Computed values

According to rVV10, NiSb2Se6 (space group C2/m) has a volume of 25.5 Å³/atom.
At the r²SCAN level, LiMgPdSn (space group P-42m) shows a density of 6.259 g/cm³, a mean distance to the nearest neighbour of 2.775 Å, a lattice constant a of 6.531 Å and a lattice constant c of 6.379 Å.
According to PBEsol+D3, NOIF4 (space group I4cm) (at 1 GPa) has an electron effective mass of 2.61 m_e.
At the r²SCAN level, SrCu3Si4O12 (space group Im-3) shows a hole mass (harmonic mean over directions) of 4.585 m_e, a shear modulus (Hill average) of 179.7 GPa, a Young's modulus (Hill average) of 441.4 GPa, an elastic constant C11 of 483.6 GPa, an elastic constant C12 of 164.3 GPa and an elastic constant C44 of 194.4 GPa.
At the B1WC level, XeF2 (space group I4/mmm) (under 2 GPa pressure) shows a theoretical band gap of 4.17 eV.
According to GGA-PBEsol, CoNiAl2 (space group P4/mmm) has a lowest optical phonon at the zone centre (negative if imaginary) of 186.6 cm⁻¹.
According to r²SCAN, La2MnCo3P4 (space group P-4m2) has a lowest optical phonon at the zone centre (negative if imaginary) of 104.2 cm⁻¹.
According to vdW-DF3-opt1, Ti3Ni4Ge4 (space group Immm) (+1% biaxial strain in the (001) plane) has a density of states within about 0.4 eV of the Fermi level of 0.611 states/eV per atom, an energy relative to the unstrained cell of 2.418 meV/atom and a mean in-plane stress, positive in tension of 3.128 GPa.
According to EAM (force field), PtPd3Ni4 (space group I4/mmm) (-1.5% biaxial strain in the (001) plane) has an energy relative to the unstrained cell of 2.416 meV/atom and a mean in-plane stress, positive in tension of -2.126 GPa.
At the HSEsol level, MnSbS2Br (space group C2/m) shows a magnetic moment of 1.00 μB/atom.
At the r²SCAN level, BaZrO3 (space group I4/mcm) (+2.25% shear strain between [100] and [001]) (remark: doubtful: the result may have an error that comes from the set-up or the analysis) shows an electron effective mass of 0.53 m_e.
According to TM, BaSrPCl (space group R3m) has a formation energy of -1.76 eV/atom.
According to r²SCAN, NbCu7 (space group Fm-3m) has an elastic constant C44 of 88.69 GPa, a largest spin moment on one atom of 1.045 μB, a Poisson's ratio (Hill average) of 0.326, a longitudinal speed of sound in a polycrystal of 5.128 km/s, a transverse speed of sound in a polycrystal of 2.606 km/s and an elastic Debye temperature of 373.4 K.
According to HSE, CaCdPH (space group P63mc) (-1% biaxial strain in the (0001) plane) has a volume of 19.0 Å³/atom.
At the LDA level, PuNi3-type YNi3 (remark: doubtful: it includes the strain energy of another functional's geometry) shows a formation energy of -0.41 eV/atom.
According to LDA, Ti2Ag3 (space group P4/nmm) has a density of states within about 0.2 eV of the Fermi level of 0.635 states/eV per atom, a spin polarisation near the Fermi level of 4.39 % and a largest spin moment on one atom of 0.429 μB.
According to rev-vdW-DF2, AlS2 (space group P-1) (same cell size and shape as GaS2) has a bulk modulus of 23 GPa.
At the HSE level, Ag2CoGeSe4 (space group Pmn21) (remark: not the ground state) shows a largest spin moment on one atom of 2.597 μB.
At the PBE+U level, KAgMnF4 (space group P4/mmm) shows a formation energy of -2.44 eV/atom.
At the MACE-MPA-0 (machine-learned potential) level, HfZrSnSe6 (space group R-3) (R-3 chemical order, 100% hetero-pairs) (remark: doubtful: it includes the strain energy of another functional's geometry) shows a formation energy of -0.95 eV/atom.
According to vdW-DF-C09, Ir3Au5 (space group P4/mmm) (same cell size and shape as Ir3Rh5) has a density of states within about 0.2 eV of the Fermi level of 1.050 states/eV per atom.
At the HSE level, U2PtC2 (space group I4/mmm) (remark: doubtful) shows a volume of 16.3 Å³/atom.
In experiments on unstrained FeZn13 (C2/m), the volume is 14.66 Å³/atom (293 K, diffraction). According to PET-OMat-S (machine-learned potential), FeZn13 (space group C2/m) ((001)-plane biaxial strain: +1.2%) has a volume of 14.9 Å³/atom.
According to GGA-PBEsol, HfIr2Cu (space group P4/mmm) has an elastic Debye temperature of 345.4 K.
According to HSE06@PBE, Zn2CdO3 (space group Cmc21) has a theoretical smallest direct gap of 1.871 eV.
At the r2SCAN-L level, TaNi7 (space group Fm-3m) (remark: doubtful: it includes the strain energy of another functional's geometry) shows a formation energy of -0.09 eV/atom.
According to GGA-PBEsol, Hf3Si (space group I-4) has a density of states within about 0.4 eV of the Fermi level of 0.868 states/eV per atom.
When unstrained SnS (Pnma) is measured, the volume is 24.19 Å³/atom (diffraction). At the r²SCAN level, beta-SnS (space group Cmcm) (+2% biaxial strain in the (001) plane) shows a volume of 25.4 Å³/atom.
At the r²SCAN level, V2FeGa (space group Ama2) shows a formation energy of -0.14 eV/atom.
At the PBEsol+DMFT level, ScVO3 (space group Pnma) (-0.5% uniaxial strain along [010]) shows a largest lasting moment of a d shell in the paramagnet of 1.910 μB and a largest instantaneous moment of a d shell of 2.137 μB.
At the SevenNet-l3i5 (machine-learned potential) level, Mo3Co3Ru2 (space group Pmm2) shows a lowest optical phonon at the zone centre (negative if imaginary) of -41.59 cm⁻¹.
According to HSE, IrNiFe2Ag3 (space group Cm) has a density of states within about 0.2 eV of the Fermi level of 0.300 states/eV per atom, a spin polarisation near the Fermi level of -24.59 % and a largest spin moment on one atom of 3.533 μB.